revTPSS gives hafnium titanate (R-3m) an average volume per atom of 10 Å³/atom.

PBEsol predicts that NbO<sub>10</sub>Ta<sub>3</sub> (Amm2) (biaxial ε<sub>∥</sub> = -0.8%, (001) plane) has an average volume per atom of 17 Å³/atom.

When AgInSe2 (I-42d) is measured, the volume is 27.00 Å³/atom (diffraction). PET-OMat-S+D3(BJ) (machine-learned potential) gives chalcopyrite silver indium selenide an average volume per atom of 28 Å³/atom.

LDA gives BiSbSe<sub>2</sub>Te (P2/m) an average volume per atom of 29 Å³/atom.

LDA predicts that CdHgSSe (Pmm2) has an average volume per atom of 26 Å³/atom.

In the lab, LaScO3 (Pnma) at ambient pressure shows a volume of 13.31 Å³/atom (diffraction). MACE-MPA-0 (machine-learned potential) gives lanthanum scandate (P3m1) (under 3 GPa) an average volume per atom of 14 Å³/atom.

PBEsol predicts that Al<sub>4</sub>As<sub>5</sub>B<sub>2</sub>P (Cm) has an average volume per atom of 19 Å³/atom.

rev-vdW-DF2 predicts that FeI<sub>4</sub>Ni (C2/m) has an average volume per atom of 30 Å³/atom.

PBE predicts that TiVO4 (I-4m2) (at 16 GPa) has an average volume per atom of 10 Å³/atom.

PBE+U predicts that O<sub>8</sub>ScTl<sub>3</sub>V<sub>2</sub> (P-3m1) has an average volume per atom of 16 Å³/atom.

MACE-MPA-0 (machine-learned potential) predicts that L12 NiPt<sub>3</sub> has an average volume per atom of 15 Å³/atom.

PET-MAD-S 1.6 (machine-learned potential) gives Hg2F (P-3m1) an average volume per atom of 19 Å³/atom.

PET-MAD-S 1.6 (machine-learned potential) predicts that CaSrNF (R3m) (+0.5% biaxial strain in the (0001) plane) has an average volume per atom of 17 Å³/atom.

In experiments on unstrained AlNi (Pm-3m), the volume is 11.96 Å³/atom (diffraction). r²SCAN gives B2 AlNi (Pm-3m) (biaxial ε<sub>∥</sub> = +4.5%, (111) plane) an average volume per atom of 13 Å³/atom.

PBEsol gives GePb<sub>3</sub> (P-4m2) (under 2 GPa) an average volume per atom of 34 Å³/atom.

PW91 gives Y3NbO7 (Cmmm) an average volume per atom of 14 Å³/atom.